Computed values

Task: estimate the r²SCAN result for the (11-20) surface of NbSiC2 (P3m1) (8.0 Å film).
Answer: density of states within about 0.2 eV of the Fermi level 0.274 states/eV per atom

Task: estimate the PBEsol+D3(BJ) result for neutral Ga$_\text{i}$ in Al$_2$Ga$_3$P$_5$ (Cm, #8) (supercell of 30 atoms).
Answer: calculated widest gap near the Fermi level 0.976 eV and calculated gap between filled and empty levels 0.000 eV

Q: What does LDA give for N$_\text{O}$ (site 2 of 4) in BaO$_6$Ru$_2$Sr (Amm2, #38) (1 out of 18)?
A: The density of states within about 0.4 eV of the Fermi level is 0.557 states/eV per atom and the largest spin moment on one atom is 0.001 μB.

Q: What does PET-OMAD-S (machine-learned potential) give for ScNbSi2 (Pmc21)?
A: The shear modulus (Hill average) is 87.73 GPa and the Young's modulus (Hill average) is 217.1 GPa.

Q: What does vdW-DF-cx give for a Ge$_3$Pd$_5$Pt(010) slab (Amm2, #38) (film thickness 17.3 Å) (remark: doubtful: it includes the strain energy of another functional's geometry)?
A: The surface energy is 1.72 J/m2.

Q: What does r²SCAN give for MgZn3SnSiO8 (R3m)?
A: The volume is 10.6 Å³/atom.

Task: estimate the LDA result for Cd$_4$MgS$_3$Se$_3$Zn (Pm, #6).
Answer: mean distance from Se to its 4 nearest neighbours 2.553 Å and mean distance from S to its 4 nearest neighbours 2.470 Å

Task: estimate the PBEsol result for a CN$_2$Nb$_2$V(110) slab (I4/mmm, #139) (film thickness 4.3 Å).
Answer: work function 3.42 eV

Q: What does HSE06 give for sillimanite (Al2SiO5) (Pnma)?
A: The calculated widest gap near the Fermi level is 7.088 eV and the calculated gap between filled and empty levels is 7.088 eV.
Experiment gives it a band gap of 9.1 eV (single crystal, XPS valence edge plus core-level electron energy loss onset).

Q: What does optB88-vdW give for N$_\text{O}$ (site 1 of 3) in GeMgO$_4$Zn (C2/m, #12) (12.5% N-doped)?
A: The calculated widest gap near the Fermi level is 1.605 eV and the calculated gap between filled and empty levels is 0.000 eV.

Task: estimate the LDA result for a B20 MnSi(001) slab (P2$_1$3, #198) (film thickness 4.5 Å).
Answer: work function 4.43 eV

Q: What does HSE06@PBE give for the (010) surface of Ga2AlAs3 (Cm) (12.1 Å film)?
A: The calculated smallest direct gap is 1.824 eV.

Task: estimate the PBEsol result for La$_2$O$_2$Se (P-3m1, #164).
Answer: calculated band gap 2.34 eV

Task: estimate the PBE result for a neutral Zr-on-Sn antisite in ZrSnSe4 (Imma) (24-atom cell, from the pure elements).
Answer: defect formation energy -3.26 eV

Task: estimate the WC result for a L12 MnPt$_3$(111) slab (film thickness 9.1 Å) (remark: doubtful: it includes the strain energy of another functional's geometry).
Answer: surface energy 1.98 J/m2

Q: What does PBEsol give for a 2D sheet of S$_2$SeSn$_3$Te$_3$ (remark: doubtful)?
A: The ionization energy is 5.49 eV.

Task: estimate the LDA result for the (11-20) surface of TiCrC2 (R-3m) (5.9 Å film) (remark: doubtful).
Answer: density of states within about 0.2 eV of the Fermi level 0.589 states/eV per atom

Task: estimate the PBE result for Hf$_\text{Nb}$ (site 1 of 2) in NbSi$_4$Ta (P2, #3) (1 out of 6) (remark: doubtful: it includes the strain energy of another functional's geometry).
Answer: substitution energy 0.14 eV

Task: estimate the optB88-vdW result for a scheelite-type GeO$_4$Zr(001) slab (film thickness 7.9 Å).
Answer: electron affinity 3.81 eV

Q: What does WC give for an AlAsPTl(11-20) slab (P3m1, #156) (film thickness 6.2 Å) (remark: doubtful: it includes the strain energy of another functional's geometry)?
A: The surface energy is 0.49 J/m2.

Task: estimate the SevenNet-l3i5+D3(BJ) (machine-learned potential) result for O$_4$ScTa (I-4m2, #119).
Answer: energy of formation -3.20 eV/atom

Q: What does PBE give for the (11-20) surface of Ga2AlP3 (P3m1) (3.9 Å film)?
A: The calculated band gap is 2.02 eV.

Task: estimate the r²SCAN result for F$_6$Li$_2$NbV (R3, #146) (remark: doubtful).
Answer: hole mass (harmonic mean over directions) 2.977 m_e

Q: What does PBEsol give for PtSn$_4$ (Ccce, #68)?
A: The density of states within about 0.4 eV of the Fermi level is 0.346 states/eV per atom.

Q: What does LDA give for a 2D sheet of CdCl$_6$Hf (R3, #146) (3L) (remark: doubtful: the reference from which the result counts may be unsound)?
A: The electron affinity is 4.67 eV.

Q: What does EAM (force field) give for bcc Fe (Im-3m, #229)?
A: The bulk modulus is 166 GPa.
In experiments on it, the bulk modulus is 160 GPa (approximate value).

Q: What does r²SCAN give for a Si$_4$TiZr(110) slab (F222, #22) (film thickness 4.3 Å)?
A: The density of states within about 0.2 eV of the Fermi level is 0.333 states/eV per atom.

Task: estimate the r²SCAN result for the (11-20) surface of Ga2NAs (P3m1) (7.3 Å film).
Answer: ionization energy 5.19 eV

Task: estimate the PBE result for a neutral Cu interstitial in PtS (P42/mmc) (under -1% of biaxial strain in the (001) plane, 32-atom cell, Pt-rich) (remark: doubtful: it includes the strain energy of another functional's geometry).
Answer: defect formation energy 1.96 eV

Task: estimate the PBE result for a CGe$_4$Sn(11-20) slab (P3m1, #156) (film thickness 5.9 Å) (remark: doubtful).
Answer: work function 4.34 eV

Q: What does rSCAN give for a wurtzite AsGa(10-10) slab (P6$_3$mc, #186) (film thickness 10.4 Å)?
A: The ionization energy is 5.22 eV.
Experiment gives AsGa (phase not stated) an ionisation energy of 5.47 eV (photothreshold).

Task: estimate the PBE result for LaB5C (P4mm).
Answer: density of states within about 0.4 eV of the Fermi level 0.241 states/eV per atom